Experimentally, Ir (Fm-3m) has a C44 of 256 GPa (single crystal, 300 K), a Poisson's ratio of 0.26 (fcc, 298 K, annealed), a longitudinal speed of sound of 5380 m/s (fcc, 293 K), a transverse speed of sound of 3.29 km/s (polycrystal) and a Debye temperature of 420 K (low-temperature value). At the LDA level, fcc Ir (Fm3̄m) shows a C44 of 293.4 GPa, a VRH Poisson's ratio of 0.246, a polycrystalline longitudinal sound velocity of 5.556 km s⁻¹, a transverse sound velocity v_t of the polycrystalline aggregate of 3.222 km s⁻¹ and a Debye temperature from elastic constants of 443.0 K. At the r²SCAN level, monoclinic SiGeN₂O (Cc) shows a calculated lowest direct band-gap energy E_dir of 4.237 eV. At the TPSS level, KCoNiIn9 (P-6m2) shows a calculated energy gap of 0.0 eV. According to HSEsol, a nanosheet of Bi₅SbTe₉ (-0.5% biaxial strain in its plane) has a calculated energy gap of 1.3 eV. According to vdW-DF-C09, a nanosheet of HfSSe (remark: without LO-TO splitting) has a top zone-centre optical mode of 313 cm⁻¹. At the PBEsol level, monoclinic ordered Sn₀.₁₂₅Ge₀.₇₅Si₀.₁₂₅ (Cm) (-1.5% biaxial strain in the (001) plane) shows an average volume per atom of 23 Å³/atom. At the PET-OMat-S (machine-learned potential) level, trigonal Ga₂AlN₃ (P3̄m1) shows a VRH shear modulus G of 147.0 GPa, a polycrystalline Young's modulus (Hill) of 358.6 GPa, a C11 of 460.7 GPa, a C12 of 112.3 GPa, a C13 of 66.77 GPa and a C33 of 507.1 GPa. When GaAs (zincblende, F-43m) is measured, the bulk modulus is 77 GPa. At the PET-MAD-S 1.6 (machine-learned potential) level, GaAs (R-3m) shows a B_0 of 62 GPa. At the PBEsol level, Pt3PdGe2Si2 (Pm) (+3% biaxial strain in the (001) plane) shows a maximum first-shell bond length around germanium of 3.061 angstrom and an out-of-plane strain ε_⊥ for the (001) orientation of -3.075 %. In experiments on CuScO2 (P63/mmc), the volume is 12.79 Å³/atom (300 K, diffraction). At the PBE level, hexagonal delafossite CuScO₂ shows an average volume per atom of 13 Å³/atom. At the PBE level, VTiO4 (Cmmm) (on the lattice of ZrTiO4) shows an average nearest-neighbor distance of 2.013 angstrom and an average distance from the V site to its 6 nearest neighbors of 2.029 angstrom. At the r²SCAN level, tetragonal Na₂SrSiS₄ (P4̄2c) shows an average volume per atom of 26 Å³/atom. At the r2SCAN+rVV10 level, PbSiPAs (R3m) (at 8 GPa) shows an average v_F of 11.22 10⁵ m/s. At the r²SCAN level, monoclinic Au₂CuSn₃ (Cm) (-3% biaxial strain in the (010) plane) shows a maximum first-shell bond length around gold of 2.954 angstrom and an out-of-plane strain ε_⊥ for the (010) orientation of 3.557 %. At the PBE+D3 level, rhombohedral In₂GaAl₂Sb₅ (R3m) (+1% uniaxial strain along [1-100]) shows a strain energy of 0.639 meV/atom and an axial stress under uniaxial loading (tensile positive) of 0.650 GPa. At the PET-MAD-S 1.6 (machine-learned potential) level, K2ZrWO6 (P4/mmm) (-0.8% biaxial strain in the (100) plane) shows a strain energy of 1.949 meV/atom and a mean in-plane stress σ_∥ (positive = tensile) of -2.986 GPa.